Calculated properties

* HfZr3Ti4Ge4 (space group No. 38): PBEsol N(E) within ~0.4 eV of EF 0.897 states/eV per atom, ΔH_mix relative to HfTiGe (I4/mmm) and ZrTiGe (I4/mmm) 0.349 meV per atom
* Ti3Ir2Sn3 (space group P-62m): LDA N(E) within ~0.4 eV of EF 0.754 states/eV per atom
* UHg2 (space group No. 191): r2SCAN mean atomic volume 23.2 Å^3/atom [expt.: volume 23.00 Å³/atom (diffraction)]
* Pd3PtS8 (space group No. 12): PET-OMat-S (machine-learned potential) mean atomic volume 18.0 Å^3/atom